Calculated properties

Task: estimate the PBEsol result for CoPtPdNi [Pmmm].
Answer: electronic density of states near the Fermi level (within about 0.4 eV) 1.412 states/eV per atom, spin polarization around the Fermi energy -63.11 % and largest local magnetic moment (spin contribution) 2.015 μ_B

Task: estimate the PBE0@PBE result for a (110)-oriented surface of zinc-blende aluminum nitride (slab thickness = 6.2 Å).
Answer: electron affinity χ 2.64 eV
Experimentally, AlN (P63mc) has an electron affinity of 1.9 eV.

Task: estimate the r2SCAN+rVV10 result for PbBr2 (lead(II) bromide) [P63mc].
Answer: electron band mass 0.44 m_0

Task: estimate the SCAN result for IrNi3Ge2Si2 [Pm].
Answer: electronic density of states near the Fermi level (within about 0.4 eV) 0.285 states/eV per atom

Q: What does LDA give for the (010) surface of orthorhombic MgSiN2 [Pna21] (9.7 Å film) (remark: doubtful: it includes the strain energy of another functional's geometry)?
A: The surface energy γ is 2.34 J/m^2.

Q: What does r2SCAN give for lead on the indium site (next to 1 In, 1 S and 2 Se) in a sheet of In3GaSe3S (with 16.7% lead)?
A: The calculated width of the largest electronic gap close to E_F is 0.788 eV and the calculated electronic gap between occupied and empty levels is 0.000 eV.

Q: What does vdW-DF2 give for Na3Cl2I [P-3m1]?
A: The electron band mass is 0.37 m_0.

Q: What does HSEsol give for a (010)-oriented surface of Li2ScBiS4 [C2/m] (slab thickness = 9.5 Å)?
A: The calculated bandgap energy is 1.81 eV.

Q: What does optB88-vdW give for an atomically thin sheet of Ga2TeSe [P3m1] (4 monolayers) (remark: doubtful)?
A: The electron affinity χ is 5.30 eV.

Q: What does PBE0@PBE give for HfZrSiGeO8 [I-4]?
A: The calculated bandgap energy is 6.88 eV.

Task: estimate the WC result for hcp Hf [P63/mmc] (remark: doubtful).
Answer: average electron speed at the Fermi level 3.526 10⁵ m/s

Q: What does PBE give for CdZn2S3 [I-4m2]?
A: The average volume per atom is 22.0 A^3/atom.

Task: estimate the HSE06@PBE result for a (110)-oriented surface of Pb2SSe [P4mm] (slab thickness = 12.3 Å).
Answer: calculated minimum direct band gap 1.668 eV
Measurements on bulk PbS0.5Se0.5 (alloy, Fm-3m) find a band gap of 0.33 eV (300 K).

Q: What does HSE06@PBE give for KAlMo2O8 (potassium aluminum molybdate) [P-3m1]?
A: The calculated minimum direct band gap is 5.790 eV.

Q: What does rSCAN give for CuInSTe [R3m]?
A: The electronic density of states near the Fermi level (within about 0.2 eV) is 0.235 states/eV per atom and the average electron speed at the Fermi level is 3.592 10⁵ m/s.

Task: estimate the PBE+D3 result for an atomically thin sheet of CaBiS2F [P4/nmm] (2 monolayers).
Answer: hole eff. mass (directional harmonic avg.) 0.082 m_0

Task: estimate the PET-MAD-S 1.6 (machine-learned potential) result for the (010) surface of InGa2P2As [Imm2] (4.0 Å film).
Answer: surface energy γ 0.59 J/m^2

Q: What does LDA give for MoReS4 [Cm]?
A: The E_f is -0.84 eV/atom.

Q: What does PBEsol give for a neutral Cu interstitial in Hg4GaVO8 [F222] (28-atom cell, from the pure elements)?
A: The formation energy E_f is 0.74 eV.

Task: estimate the PBE result for a (10-10)-oriented surface of wurtzite indium(III) nitride (slab thickness = 12.4 Å).
Answer: surface energy γ 1.19 J/m^2

Task: estimate the PBEsol result for a (11-20)-oriented surface of GeSiCSn [P3m1] (slab thickness = 5.6 Å).
Answer: mean nearest-neighbour distance 2.045 Å, z_max − z_min of the slab's atomic positions 4.667 Å and minimum distance between any two atoms 1.769 Å

Q: What does PBE give for Li2Pt [P6/mmm]?
A: The electronic density of states near the Fermi level (within about 0.2 eV) is 0.233 states/eV per atom and the average electron speed at the Fermi level is 8.114 10⁵ m/s.

Q: What does PBE give for C substituting for N in willemite-II Si3N4 [I-43d] (1 in 16)?
A: The total magnetic moment per cell is 1 μ_B and the largest local magnetic moment (spin contribution) is 0.222 μ_B.

Q: What does LDA give for a neutral Al-on-Sc antisite in ScAlN2 [R-3m] (under +2% of biaxial strain in the (0001) plane ({111} on the underlying cubic axes), 32-atom cell, from the pure elements)?
A: The formation energy E_f is 1.91 eV.